Compound & Space group & observed & Method & Result \\
\hline
HfNBr & Pmmn, #59 & volume 21.12 Å³/atom (diffraction) & HSEsol & volume 21.8 Å³/atom \\
TaOCl2 & C2/m & - & vdW-DF3-opt2 & magnetic moment 0.00 μB/atom \\